Within DFT (PBEsol), Al₃PAsSb (Cm) (under biaxial strain of +1.5% in the (001) plane) is found to have a calculated bandgap energy of 0.84 eV. ordered MoS₀.₇₅Te₁.₂₅ (Cm) (-2.4% uniaxial deformation along [010]) was studied in r2SCAN+rVV10, where its electron band mass equals 0.60 m0. Within DFT (PBE), LiHZnP₂O₇ (P1̄) is found to have a formation energy from the elements of -1.99 eV atom⁻¹. Within DFT (PBE), ordered Cu₃Sn₀.₅Ge₀.₅ (Pmm2) (+1.6% uniaxial deformation along [010]) is found to have a unit-cell edge length a of 4.264 Å, a cell length b of 5.627 Å, a c of 4.635 Å, a ρ of 8.550 g cm⁻³, an average nearest-neighbor distance ⟨dNN⟩ of 2.630 Å and a shortest Ge nearest-neighbour distance of 2.624 Å. Within MACE-MPA-0 (machine-learned potential), magnesium silicon nitride (P3m1) is found to have a compression modulus of 140 GPa. Measurements on MgSiN2 (Pna21) find a bulk modulus of 184 GPa (powder). Within LAK, zinc germanium nitride (P3m1) (under biaxial strain of +2.4% in the (101̄0) plane) (remark: doubtful: the gap is so narrow that the bands may be crossed or inverted) is found to have a calculated minimum direct band gap of 0.130 eV. As measured, unstrained ZnGeN2 (Pna21) has a band gap of 3.2 eV (powder, diffuse reflectance at room temperature). La₂ScAlO₆ (P4/mmm) (at p = 3 GPa) was studied in DFT (PBEsol), where its unit-cell edge length a equals 3.908 Å, its c equals 7.686 Å, its ρ equals 6.306 g cm⁻³ and its average nearest-neighbor distance ⟨dNN⟩ equals 2.058 Å. Within GW (G₀W₀@PBE), potassium niobate (Amm2) ([001]–[010] shear strain: +4.5%) is found to have a calculated bandgap energy of 3.17 eV. Within HSE06 hybrid DFT, an ultrathin sheet of vanadium ditelluride (remark: doubtful: this k-mesh is coarse for a metal) is found to have a vacuum work function of 5.22 eV. B₂NP (P3m1) was studied in r2SCAN meta-GGA, where its calculated minimum direct band gap equals 1.162 eV. Within DFT-LDA, ordered Hf₀.₅Ti₀.₅O₂ (P2₁2₁2) ([100]–[010] shear strain: +1.5%) is found to have a strain-induced change in total energy of 0.865 meV atom⁻¹ and a shear stress component of 1.718 GPa. Within GFN1-xTB (tight binding), Si₅CGe₄ (R3m) (+1% uniaxial deformation along [0001]) is found to have a density of electronic states g(E) within roughly 0.2 eV on either side of the Fermi level of 0.068 states/eV per atom, a strain-induced change in total energy of 0.965 meV atom⁻¹ and a uniaxial stress (tension positive) of 1.462 GPa. Fe₃NiB₂ (Fmm2) (under biaxial strain of +2% in the (001) plane) was studied in WC, where its calculated bandgap energy equals 0.00 eV. Within TASK, Ag₂LiScCl₆ (Fm3̄m) (at p = 3 GPa) is found to have an electron band mass of 0.45 m0. Nb3VO8 (Cmmm) was studied in DFT (PBEsol) (remark: not the ground state; doubtful), where its formation energy from the elements equals -2.59 eV atom⁻¹. TiTaCSi (P4/mmm) was studied in DFT (PBE), where its density of electronic states g(E) within roughly 0.2 eV on either side of the Fermi level equals 0.449 states/eV per atom and its average Fermi velocity equals 4.640 10⁵ m/s. KScHf2O6 (Amm2) was studied in DFT (PBEsol), where its orientationally averaged effective hole mass (harmonic average) equals 1.753 m0. Within DFT (PBEsol), Re₃O₄ (R3̄m) is found to have a unit-cell edge length a of 5.171 Å, a c of 18.73 Å, a ρ of 14.30 g cm⁻³, an average nearest-neighbor distance ⟨dNN⟩ of 2.051 Å, a shortest O nearest-neighbour distance of 1.982 Å and a maximum first-shell O–neighbour separation r_max of 2.161 Å. Within DFT (PBEsol), barium manganese arsenide (I4/mmm) (FM ordering) is found to have a density of electronic states g(E) within roughly 0.4 eV on either side of the Fermi level of 0.698 states/eV per atom, a spin polarization near EF of -19.91 % and a largest local spin magnetic moment μ_spin of 1.815 Bohr magnetons. Measurements on BaMn2As2 (ThCr2Si2 type, I4/mmm) find an ordered moment of 3.9 μB (for Mn). Al3In (I4/mmm) (-2% biaxial strain in the (001) plane) was studied in DFT (PBEsol) (remark: doubtful: the k-mesh, or the interpolation on it, may be too coarse), where its strain-induced change in total energy equals 1.570 meV atom⁻¹ and its average in-plane stress (tensile positive) equals -0.373 GPa. Within mBJ, AgTlI₂ (I4/mcm) (under biaxial strain of +1% in the (001) plane) is found to have a calculated minimum direct band gap of 1.947 eV. Within PET-MAD-S 1.6 (machine-learned potential), delta-AuSn (P6₃/mmc) (-2% uniaxial deformation along [112̄0]) is found to have a strain-induced change in total energy of 1.635 meV atom⁻¹ and a uniaxial stress (tension positive) of -1.037 GPa. Within DFT-LDA, hexagonal close-packed lanthanum (under biaxial strain of +2% in the (0001) plane) is found to have a unit-cell edge length a of 3.637 Å, a c of 5.804 Å, a ρ of 6.937 g cm⁻³, an average nearest-neighbor distance ⟨dNN⟩ of 3.582 Å, a shortest La nearest-neighbour distance of 3.582 Å and a maximum first-shell La–neighbour separation r_max of 3.637 Å. Measurements on unstrained La (α, P63/mmc) find a density of 6.17 g/cm³ (300 K). hafnium silicate (Cmmm) was studied in r2SCAN meta-GGA, where its volume equals 10.1 A^3/atom. When HfSiO4 (I41/amd) is measured, the volume is 10.73 Å³/atom (diffraction).